Compound & Symmetry & System & Theory & Remark & Result & measured \\
\hline
ferroelectric LiNbO3 & R3c & -3% uniaxial strain along [11-20] & DFT (PBEsol) & doubtful & electron band mass 1.10 mₑ & - \\
gallium monoarsenide & - & -2.4% biaxial strain in the (001) plane & GFN1-xTB (tight binding) & without LO-TO splitting & top zone-centre optical mode 223 cm-1 & unstrained GaAs (F-43m): highest zone-centre phonon = 268.2 cm⁻¹ (far-infrared ellipsometry) \\